Task: estimate the DFT (PBEsol) result for TiSe [P-6m2].
Answer: average volume per atom 17 Å³ per atom
In the lab, TiSe (P63/mmc) shows a volume of 17.06 Å³/atom (diffraction).

Q: What does HSE06 hybrid DFT give for ordered CuAl0.5Ga0.5S2 [P222_1, no. 17] (2/2 superlattice)?
A: The average volume per atom is 19 Å³ per atom.

Q: What does r2SCAN meta-GGA give for the Li-Mg-Y-Ag compound LiMgYAg [Pmm2, no. 25] (4/4 superlattice)?
A: The average volume per atom is 22 Å³ per atom.

Q: What does r2SCAN meta-GGA give for CoNiSi2 [P21/m] (1 + 1 superlattice)?
A: The average volume per atom is 12 Å³ per atom.

Task: estimate the DFT (PBEsol) result for the Tm-Cd compound TmCd3 [Pm-3m, no. 221].
Answer: average volume per atom 23 Å³ per atom
When TmCd3 (Cmcm) is measured, the volume is 22.60 Å³/atom (diffraction).

Task: estimate the SG4 result for ScInTe2 (scandium indium telluride) [R3m, no. 160].
Answer: average volume per atom 29 Å³ per atom

Q: What does HSE06 hybrid DFT give for MgAl2Se4 [I-4]?
A: The average volume per atom is 26 Å³ per atom.

Q: What does PBEsol+U give for DyAsO4 [I4_1/amd, no. 141]?
A: The average volume per atom is 13 Å³ per atom.
In experiments on it, the volume is 13.10 Å³/atom (diffraction).

Task: estimate the MACE-MPA-0 (machine-learned potential) result for ordered Ta0.5Nb0.5Co4Cu [P-4m2, no. 115] (1/1 superlattice).
Answer: average volume per atom 12 Å³ per atom

Q: What does SevenNet-0 (machine-learned potential) give for ordered Al0.5Ga0.5Te [P4/nmm, no. 129] (4/4 superlattice)?
A: The average volume per atom is 28 Å³ per atom.

Task: estimate the PET-OMat-S (machine-learned potential) result for Ti2TaVN2 (titanium tantalum vanadium nitride) [P4mm, no. 99].
Answer: average volume per atom 12 Å³ per atom

Q: What does DFT (PBEsol) give for MgAl2Se2S2 [C2, no. 5] (1/1 superlattice)?
A: The average volume per atom is 23 Å³ per atom.

Task: estimate the DFT (PBEsol) result for CrTi2HfC2N2 [Cm] (4 + 4 superlattice).
Answer: average volume per atom 10 Å³ per atom

Q: What does r2SCAN meta-GGA give for AgInS2 (silver indium sulfide) [R3m, no. 160]?
A: The average volume per atom is 25 Å³ per atom.
When AgInS2 (R-3m) is measured, the volume is 19.76 Å³/atom (diffraction).

Q: What does r2SCAN meta-GGA give for TaWRh4Ni2 [Amm2] (1 + 1 superlattice)?
A: The average volume per atom is 14 Å³ per atom.

Q: What does DFT (PBEsol) give for the Ta-Cu-Ni-Pd compound TaCuNiPd [P2_1/m, no. 11] (1/1 superlattice)?
A: The average volume per atom is 13 Å³ per atom.